Simulation summary

When SiGe in Ama2 (-0.8% uniaxial strain along [100]) is calculated with r²SCAN, the lattice constant a is 3.893 Å, the lattice constant b is 11.12 Å, the lattice constant c is 7.847 Å, the density is 3.939 g/cm³, the mean distance to the nearest neighbour is 2.376 Å and the shortest distance from Si to its first shell of neighbours is 2.365 Å.
We ran GGA-PBE on InV2Nb in Ama2 (-1.5% biaxial strain in the (001) plane) and found that its lattice constant a is 4.996 Å, its lattice constant b is 6.760 Å, its lattice constant c is 7.822 Å, its density is 7.785 g/cm³, its mean distance to the nearest neighbour is 2.611 Å and its shortest distance from Nb to its first shell of neighbours is 2.573 Å.
We ran LDA on chalcopyrite GaAgS2 (+2% biaxial strain in the (001) plane) and found that its lattice constant a is 5.702 Å, its lattice constant c is 10.19 Å, its density is 4.849 g/cm³, its mean distance to the nearest neighbour is 2.340 Å, its shortest distance from Ga to its first shell of neighbours is 2.292 Å and its longest distance from Ga to its first shell of neighbours is 2.292 Å. Experimentally, unstrained GaAgS2 (I-42d) has a = 5.755 Å. Experimentally, unstrained GaAgS2 (chalcopyrite, I-42d) has a density of 4.72 g/cm³ (X-ray).
We ran GGA-PBE on L12 FeNi3 and found that its lattice constant a is 3.541 Å, its density is 8.671 g/cm³, its mean distance to the nearest neighbour is 2.504 Å, its shortest distance from Fe to its first shell of neighbours is 2.504 Å and its longest distance from Fe to its first shell of neighbours is 2.504 Å. Experimentally, FeNi3 (Pm-3m) has a = 3.54 Å (L1_2).
When Sr2ZrRuO6 in I4/m (+4.5% biaxial strain in the (001) plane) is calculated with r²SCAN, the lattice constant a is 5.922 Å, the lattice constant c is 7.921 Å, the density is 5.542 g/cm³, the mean distance to the nearest neighbour is 2.158 Å, the shortest distance from Ru to its first shell of neighbours is 1.925 Å and the longest distance from Ru to its first shell of neighbours is 2.069 Å.
When MoTiSi4 in Amm2 (+3% biaxial strain in the (001) plane) is calculated with GGA-PBE, the lattice constant a is 3.671 Å, the lattice constant b is 3.590 Å, the lattice constant c is 13.21 Å, the density is 4.887 g/cm³, the mean distance to the nearest neighbour is 2.547 Å and the shortest distance from Mo to its first shell of neighbours is 2.629 Å.
We ran PBE+D3(BJ) on As2Se3 in C2/m and found that its lattice constant a is 13.21 Å, its lattice constant b is 3.747 Å, its lattice constant c is 9.262 Å, its density is 5.636 g/cm³, its mean distance to the nearest neighbour is 2.538 Å and its β of the conventional cell is 96.10 °. Measurements on it find a = 13.37, b = 3.73, c = 9.31 Å (powder, diffraction, on the paper's own axes). Measurements on As2Se3 (amorphous) find a density of 4.62 g/cm³ (290 K).
We ran r²SCAN on Nb5MoN6 in P-6m2 and found that its lattice constant a is 2.944 Å, its lattice constant c is 17.16 Å, its density is 8.306 g/cm³ and its mean distance to the nearest neighbour is 2.215 Å.
We ran GGA-PBE on Mn3Mo3B4 in Pm and found that its lattice constant a is 5.688 Å, its lattice constant b is 3.143 Å, its lattice constant c is 5.697 Å and its β of the conventional cell is 90.70 °.
We ran r²SCAN on InCuSiO4 in I2_12_12_1 (at 3 GPa) and found that its lattice constant a is 5.979 Å, its lattice constant b is 6.971 Å, its lattice constant c is 7.724 Å, its density is 5.580 g/cm³, its mean distance to the nearest neighbour is 1.752 Å and its shortest distance from Si to its first shell of neighbours is 1.631 Å.
When ordered Ta0.5Nb0.5Te4 in P422 is calculated with GGA-PBE, the lattice constant a is 6.633 Å, the lattice constant c is 6.928 Å, the density is 7.053 g/cm³ and the mean distance to the nearest neighbour is 2.900 Å.
We ran GGA-PBE on trigonal Te in P3121 and found that its lattice constant a is 4.510 Å, its lattice constant c is 5.960 Å, its density is 6.056 g/cm³ and its mean distance to the nearest neighbour is 2.893 Å. In the lab, it shows a = 4.46, c = 5.95 Å (trigonal) and a density of 6237 kg/m³ (hexagonal, 298 K).
We ran PBE+D3(BJ) on Sb2S3 in R-3m (+1.5% biaxial strain in the (0001) plane) and found that its lattice constant a is 3.938 Å, its lattice constant c is 26.75 Å, its density is 4.712 g/cm³, its mean distance to the nearest neighbour is 2.718 Å, its shortest distance from Sb to its first shell of neighbours is 2.677 Å and its longest distance from Sb to its first shell of neighbours is 2.881 Å. Experiment gives unstrained Sb2S3 (Pnma) a density of 4.64 g/cm³ (288 to 298 K).
We ran GGA-PBEsol on GaAgPtMg in F-43m and found that its lattice constant a is 6.333 Å, its density is 10.38 g/cm³ and its mean distance to the nearest neighbour is 2.742 Å.
We ran GGA-PBE on ordered Ba0.5Sr0.5Ga4 in C2/m and found that its lattice constant a is 11.75 Å, its lattice constant b is 4.638 Å, its lattice constant c is 9.030 Å, its density is 5.719 g/cm³, its mean distance to the nearest neighbour is 2.800 Å and its β of the conventional cell is 112.5 °.
We ran r²SCAN on Zn2MgO3 in P6_3mc (at 3 GPa) and found that its lattice constant a is 3.236 Å, its lattice constant c is 15.37 Å, its density is 4.840 g/cm³, its mean distance to the nearest neighbour is 1.959 Å, its shortest distance from Zn to its first shell of neighbours is 1.962 Å and its longest distance from Zn to its first shell of neighbours is 1.976 Å.
We ran GGA-PBE on Ba2TiSnO6 in P4/mmm and found that its lattice constant a is 5.803 Å, its lattice constant c is 4.126 Å, its density is 6.421 g/cm³ and its mean distance to the nearest neighbour is 2.197 Å.
When SnTiSr2O6 in P4/mmm is calculated with GGA-PBE, the lattice constant a is 5.681 Å, the lattice constant c is 4.035 Å, the density is 5.582 g/cm³ and the mean distance to the nearest neighbour is 2.154 Å.
When Nb2O5 in Pbam is calculated with PBE+D3(BJ), the lattice constant a is 5.559 Å, the lattice constant b is 11.96 Å, the lattice constant c is 3.526 Å, the density is 3.765 g/cm³, the mean distance to the nearest neighbour is 1.853 Å and the shortest distance from Nb to another atom is 1.799 Å. When Nb2O5 (phase not stated) is measured, the density is 4.55 g/cm³.
We ran rev-vdW-DF2 on ordered In0.875Ga0.125Te0.125Se0.875 in P3m1 and found that its lattice constant a is 4.063 Å, its lattice constant c is 33.51 Å, its density is 5.386 g/cm³, its mean distance to the nearest neighbour is 2.668 Å, its shortest distance from In to its first shell of neighbours is 2.631 Å and its longest distance from In to its first shell of neighbours is 2.810 Å.
When marcasite-type RuSb2 (+1.5% biaxial strain in the (100) plane) is calculated with GGA-PBEsol, the lattice constant a is 5.893 Å, the lattice constant b is 6.760 Å, the lattice constant c is 3.223 Å, the density is 8.912 g/cm³, the mean distance to the nearest neighbour is 2.637 Å and the shortest distance from Ru to its first shell of neighbours is 2.637 Å. In the lab, RuSb2 (Pnnm) shows a = 5.951, b = 6.674, c = 3.179 Å (X-ray diffraction, on the paper's own axes). In the lab, unstrained RuSb2 (loellingite, Pnnm) shows a density of 9.18 g/cm³ (298 K).
When B2 MoTa is calculated with GGA-PBEsol, the lattice constant a is 3.197 Å, the density is 14.07 g/cm³, the mean distance to the nearest neighbour is 2.769 Å, the shortest distance from Mo to its first shell of neighbours is 2.769 Å and the longest distance from Mo to its first shell of neighbours is 2.769 Å.
When Ti2ZrN3 in P-3m1 (at 7.5 GPa) is calculated with GGA-PBEsol, the lattice constant a is 3.034 Å, the lattice constant c is 7.434 Å, the density is 6.418 g/cm³, the mean distance to the nearest neighbour is 2.126 Å, the shortest distance from Zr to its first shell of neighbours is 2.224 Å and the longest distance from Zr to its first shell of neighbours is 2.224 Å.
When TiHfPbSrO6 in Pmmm (-3% biaxial strain in the (001) plane) is calculated with GGA-PBEsol, the lattice constant a is 3.910 Å, the lattice constant b is 5.466 Å, the lattice constant c is 5.793 Å, the density is 8.278 g/cm³, the mean distance to the nearest neighbour is 2.101 Å and the shortest distance from Ti to its first shell of neighbours is 1.936 Å.
When Cu2Co in I4/mmm (-1% biaxial strain in the (110) plane) is calculated with GGA-PBEsol, the lattice constant a is 2.465 Å, the lattice constant c is 10.92 Å, the density is 9.319 g/cm³, the mean distance to the nearest neighbour is 2.465 Å, the shortest distance from Co to its first shell of neighbours is 2.465 Å and the longest distance from Co to its first shell of neighbours is 2.525 Å.
We ran PBE+U on BiCoAgO4 in R-3 and found that its lattice constant a is 5.397 Å and its lattice constant c is 27.38 Å.
We ran GGA-PBE on InAl2P3 in P3m1 and found that its lattice constant a is 3.995 Å, its lattice constant c is 9.807 Å, its density is 3.205 g/cm³, its mean distance to the nearest neighbour is 2.407 Å, its shortest distance from Al to its first shell of neighbours is 2.367 Å and its longest distance from Al to its first shell of neighbours is 2.425 Å.
We ran GGA-PBE on CuAuHf4 in C2/m and found that its lattice constant a is 11.88 Å, its lattice constant b is 3.219 Å, its lattice constant c is 6.433 Å, its density is 13.66 g/cm³, its mean distance to the nearest neighbour is 2.903 Å and its β of the conventional cell is 105.6 °.
We ran rev-vdW-DF2 on B6N5As in R32 (at 3 GPa) and found that its lattice constant a is 4.610 Å, its lattice constant c is 18.56 Å, its density is 3.059 g/cm³, its mean distance to the nearest neighbour is 1.509 Å, its shortest distance from As to its first shell of neighbours is 1.817 Å and its longest distance from As to its first shell of neighbours is 1.817 Å.
When ordered YGa0.5Al0.5N2 in P3m1 (at 3 GPa) is calculated with GGA-PBE, the lattice constant a is 3.493 Å, the lattice constant c is 10.95 Å, the density is 4.745 g/cm³, the mean distance to the nearest neighbour is 2.004 Å and the mean distance from the Y site to its 4 nearest neighbours is 2.195 Å.
When RuCo2PtAl4 in Cmmm is calculated with GGA-PBEsol, the lattice constant a is 5.782 Å, the lattice constant b is 11.51 Å, the lattice constant c is 2.997 Å, the density is 8.694 g/cm³, the mean distance to the nearest neighbour is 2.509 Å and the shortest distance from Ru to its first shell of neighbours is 2.547 Å.
We ran r²SCAN on AlBP2 in P3m1 (-1% biaxial strain in the (0001) plane) and found that its lattice constant a is 3.473 Å, its lattice constant c is 17.99 Å, its density is 2.644 g/cm³, its mean distance to the nearest neighbour is 2.093 Å, its shortest distance from B to its first shell of neighbours is 1.980 Å and its longest distance from B to its first shell of neighbours is 2.103 Å.